Q: What does LDA+SOC give for a sheet of TiSSe (-2.4% uniaxial strain in its plane, at right angles to a shortest lattice vector)?
A: The density of states N(E) averaged over approximately EF ± 0.2 eV is 0.246 states/eV per atom.

Task: estimate the LAK result for Fe1 Ni1 [No. 141].
Answer: density of states N(E) averaged over approximately EF ± 0.2 eV 0.673 states/eV per atom, mean Fermi speed 3.646 10⁵ m/s, electron spin polarization in an energy window around EF -62.42 % and highest spin magnetic moment among all atomic sites 3.085 μB
In experiments on Fe0.5Ni0.5 (alloy, Fm-3m), the ordered moment is 2.54 μB (single crystal, for Fe, 300 K, disordered, neutron scattering).

Task: estimate the vdW-DF2 result for Mo1 O6 W1 [No. 123].
Answer: density of states N(E) averaged over approximately EF ± 0.2 eV 0.129 states/eV per atom

Q: What does PBEsol give for a 2D slab of Se2 Sn1 Te2 Zr1 (in-plane strain: -1.2%, biaxial) (remark: doubtful)?
A: The density of states N(E) averaged over approximately EF ± 0.2 eV is 0.214 states/eV per atom.

Task: estimate the LDA result for TaAl2 [Cmmm].
Answer: density of states N(E) averaged over approximately EF ± 0.2 eV 0.443 states/eV per atom

Task: estimate the PBEsol result for PdNi [P-3m1] (-3% biaxial strain in the (0001) plane, other dimensions held).
Answer: density of states N(E) averaged over approximately EF ± 0.2 eV 1.841 states/eV per atom, mean Fermi speed 2.315 10⁵ m/s, electron spin polarization in an energy window around EF -70.72 %, highest spin magnetic moment among all atomic sites 0.764 μB, strain energy per atom 37.18 meV/atom and avg. in-plane stress (+ = tension) -17.05 GPa

Task: estimate the r2SCAN result for In4 Li5 [No. 164] (+2.4% strain along the [11-20] axis, no transverse cell relaxation).
Answer: density of states N(E) averaged over approximately EF ± 0.2 eV 0.162 states/eV per atom, strain energy per atom 2.369 meV/atom and σ_uniaxial (tensile > 0) 1.997 GPa

Q: What does r2SCAN give for β-LiAl?
A: The density of states N(E) averaged over approximately EF ± 0.2 eV is 0.121 states/eV per atom and the melting point is 988.8 K.
When LiAl (Fd-3m) is measured, the melting point is 718 °C.

Q: What does PBEsol give for Ge2 Pt1 Se3 [No. 71]?
A: The density of states N(E) averaged over approximately EF ± 0.2 eV is 0.367 states/eV per atom.

Q: What does PBEsol give for B2 Fe1 Ni1 [No. 119] (-1.5% (110) biaxial strain)?
A: The density of states N(E) averaged over approximately EF ± 0.2 eV is 0.596 states/eV per atom, the electron spin polarization in an energy window around EF is -57.34 %, the highest spin magnetic moment among all atomic sites is 0.903 μB, the strain energy per atom is 6.786 meV/atom and the avg. in-plane stress (+ = tension) is -9.543 GPa.

Q: What does PBE give for Nb1 Ni1 Si4 [No. 22] (P = 4 GPa)?
A: The density of states N(E) averaged over approximately EF ± 0.2 eV is 0.689 states/eV per atom.

Task: estimate the PW91 result for SrAg4Bi2 [R-3m].
Answer: density of states N(E) averaged over approximately EF ± 0.2 eV 0.169 states/eV per atom

Task: estimate the r2SCAN result for PtCoB2 [I-4m2].
Answer: density of states N(E) averaged over approximately EF ± 0.2 eV 0.263 states/eV per atom

Task: estimate the LDA result for Pd6Ge2Si [P-62m].
Answer: density of states N(E) averaged over approximately EF ± 0.2 eV 0.261 states/eV per atom

Task: estimate the LDA result for Pb1 Pt2 Si1 [No. 26].
Answer: density of states N(E) averaged over approximately EF ± 0.2 eV 0.430 states/eV per atom

Q: What does PBEsol give for a 2D slab of Cr3 Se4 (uniaxial strain εxx = +1%, x ∥ shortest lattice vector)?
A: The density of states N(E) averaged over approximately EF ± 0.2 eV is 0.454 states/eV per atom, the electron spin polarization in an energy window around EF is 94.51 %, the highest spin magnetic moment among all atomic sites is 3.284 μB, the strain energy per atom is 0.490 meV/atom and the uniaxial stress as force per unit width (positive for tension) is 1.054 N/m.

Task: estimate the PBEsol result for Hf1 S4 Sn1 [No. 115] (P = 6 GPa).
Answer: density of states N(E) averaged over approximately EF ± 0.2 eV 0.102 states/eV per atom

Task: estimate the r2SCAN+D3(BJ) result for Pb2 Sn1 Sr1 [No. 123] (P = 1 GPa) (remark: doubtful).
Answer: density of states N(E) averaged over approximately EF ± 0.2 eV 0.368 states/eV per atom and mean Fermi speed 5.024 10⁵ m/s

Q: What does LDA (VWN) give for Ag1 Al1 Au4 La2 [No. 166]?
A: The density of states N(E) averaged over approximately EF ± 0.2 eV is 0.510 states/eV per atom.

Task: estimate the LDA result for Li2 Nb1 Os1 S6 [No. 148] (P = 6 GPa).
Answer: density of states N(E) averaged over approximately EF ± 0.2 eV 0.670 states/eV per atom

Task: estimate the PBEsol result for PtTe [R-3m].
Answer: density of states N(E) averaged over approximately EF ± 0.2 eV 0.472 states/eV per atom and mean Fermi speed 8.434 10⁵ m/s

Task: estimate the LDA result for Ag7 Li1 [No. 225] (-1.6% strain applied along the [110] axis).
Answer: density of states N(E) averaged over approximately EF ± 0.2 eV 0.273 states/eV per atom, strain energy per atom 1.720 meV/atom and σ_uniaxial (tensile > 0) -1.986 GPa

Task: estimate the GFN1-xTB (tight binding) result for GeSi4C4Sn [P3m1].
Answer: density of states N(E) averaged over approximately EF ± 0.2 eV 0.084 states/eV per atom

Q: What does LDA give for Hf1 Te2 [No. 164]?
A: The density of states N(E) averaged over approximately EF ± 0.2 eV is 0.314 states/eV per atom and the mean Fermi speed is 5.561 10⁵ m/s.

Task: estimate the rSCAN result for Bi1 P1 Pb2 S6 [No. 12] (remark: doubtful: the average over energy may be far from the value at the Fermi level itself, and can even change the other way).
Answer: density of states N(E) averaged over approximately EF ± 0.2 eV 0.168 states/eV per atom

Task: estimate the PBE result for Sc2ZrAs2Se2 [Pmmm] (+2% biaxial strain in the (001) plane, other dimensions held).
Answer: density of states N(E) averaged over approximately EF ± 0.2 eV 0.396 states/eV per atom

Task: estimate the SCAN result for MnFePtNi [Pmmm] (+1.5% biaxial strain in the (001) plane).
Answer: density of states N(E) averaged over approximately EF ± 0.2 eV 0.536 states/eV per atom, mean Fermi speed 4.590 10⁵ m/s, electron spin polarization in an energy window around EF -39.68 % and highest spin magnetic moment among all atomic sites 3.841 μB

Q: What does SCAN give for Mn1 Mo1 O6 Sr2 [No. 123] (remark: doubtful)?
A: The density of states N(E) averaged over approximately EF ± 0.2 eV is 0.160 states/eV per atom, the electron spin polarization in an energy window around EF is -28.95 % and the highest spin magnetic moment among all atomic sites is 3.185 μB.
Measurements on Mn1 Mo1 O6 Sr2 (P21/c) find an ordered moment of 4.17 μB (for Mn, 1.8 K, neutron powder diffraction).

Task: estimate the PW91 result for Ag2BiPO6 [R3] (remark: doubtful).
Answer: density of states N(E) averaged over approximately EF ± 0.2 eV 0.179 states/eV per atom

Q: What does WC give for C3 Nb1 Ta2 [No. 164]?
A: The density of states N(E) averaged over approximately EF ± 0.2 eV is 0.319 states/eV per atom.

Q: What does PBE give for Hg3 Pb1 Se1 Te3 [No. 123] (P = 3 GPa) (remark: doubtful)?
A: The density of states N(E) averaged over approximately EF ± 0.2 eV is 0.395 states/eV per atom.

Task: estimate the LDA result for Al3 Co1 Cu3 [No. 160] (+1.2% (0001) biaxial strain).
Answer: density of states N(E) averaged over approximately EF ± 0.2 eV 0.519 states/eV per atom, electron spin polarization in an energy window around EF -9.51 % and highest spin magnetic moment among all atomic sites 0.459 μB